Simulation summary

Formula, Symmetry, System, Functional, Remark, Result, measured
monoclinic CdZn2Se3, Cc, K substitutional on Cd (K_Cd), "the study of a defect (r2SCAN+rVV10, against HSE06's band edges, with one trapped carrier's self-interaction removed)", -, "defect's formation energy in mid-gap, under the growth that favours it 1.68 eV; defect's formation energy in mid-gap on its cheapest site, under the growth that favours it 1.68 eV", -
YCuPb, P63mc, (20-23) surface, DFT-r2SCAN, -, surface energy 1.23 J/m2, -
Al2BiSb, I-42d, Se on Bi's site, a hydrogen-like model (on r2SCAN's band mass), a hydrogen-like estimate, "defect's donor level by HSE06, below the conduction-band bottom 0.01 eV; defect's deepest level by HSE06, from the nearer band edge 0.01 eV", -
tetragonal GdCoSi (001) surface, P4/nmm, -, DFT-r2SCAN, -, work function 2.82 eV, -
Nb3GaC2, P63/mmc, -, DFT-r2SCAN, -, elongation of the equilibrium shape 1.25; flatness of the equilibrium shape 1; share of the equilibrium shape on its main form of face 44 %; mean surface energy of the equilibrium shape 2.225 J/m²; formation energy of a 5 nm particle -0.401 eV per atom; sphericity of the equilibrium shape 0.92, -
Sc8As4S3, C2/m, -, DFT-r2SCAN, -, density 4.15 g/cm³; energy above competing phases 39 meV/atom; cohesive energy 5.19 eV/atom; states at Fermi level 0.47 per eV per atom, -
BaSbO2Cl, Cmcm, -, r2SCAN+rVV10, -, electron effective mass 0.88 m_e, -
tetragonal In3AlP4, I-42m, -, DFT-HSE06, -, calculated band gap 1.99 eV, "In3AlP4 (alloy, P63mc): band gap = 2.05 eV (nanostructure, 300 K, cathodoluminescence)"
orthorhombic TaReAs (210) surface, Pnma, -, DFT-r2SCAN, -, adsorption energy of F by r2SCAN -1.608 eV, -
trigonal GaAlN2, P3m1, neutral missing Al atom (v_Al), DFT-r2SCAN, -, change of the net moment by a vacancy 3 μB, -
monoclinic Ti5NbC3, C2/m, -, DFT-r2SCAN, -, magnetic moment 0.00 μB/atom, -
MgCu2-type ZrV2, -, non-spin-polarized, DFT-r2SCAN, -, formation energy 0.09 eV/atom, -
triclinic Cr8O21, P-1, -, DFT-r2SCAN, -, energy of a vacancy of O in a face 1.12 eV, -
rhombohedral Hf5Al2C3, R-3m, temperature: 1600, "PET-MAD, by classical dynamics at 300 K", -, linear thermal expansion at 300 K in dynamics under a universal potential 8.8 10⁻⁶/K, -
Ca2OSe, P4/nmm, -, r2SCAN+rVV10, -, density 3.57 g/cm³; energy above competing phases 78 meV/atom; cohesive energy 5.23 eV/atom, -
rock-salt zirconium monocarbide, Fm-3m, non-spin-polarized, DFT-r2SCAN, -, volume 13.1 Å³/atom, "ZrC (Fm-3m): volume = 12.98 Å³/atom (298 K, diffraction)"
tetragonal CuGaGeTe4, I-4, -, r2SCAN+rVV10, -, volume 29.0 Å³/atom, -
monoclinic Ga4V2O9 (100) surface, C2/m, on: anion, r2SCAN+U, -, adsorption energy of H on an anion 0.47 eV, -
tetragonal GaSiO3, I41/a, -, DFT-r2SCAN, -, calculated band gap 3.73 eV, -
RbSbS2, P-1, -, r2SCAN+rVV10, -, volume 29.3 Å³/atom, RbSbS2 (P1): volume = 29.52 Å³/atom (diffraction)
tetragonal NaInTe2, I-42d, -, DFT-r2SCAN, -, bulk modulus 21 GPa, -
Mg4ZrN4, P-1, interstitial H, DFT-r2SCAN, may include the filling of a band, binding energy of one added H atom -0.86 eV, -
cubic CeCr2Al20, Fd-3m, -, DFT-r2SCAN, -, shear modulus 67 GPa; Young's modulus 161 GPa, -
monoclinic ThHfNb2C4, P2/m, -, DFT-r2SCAN, -, formation energy -0.54 eV/atom, -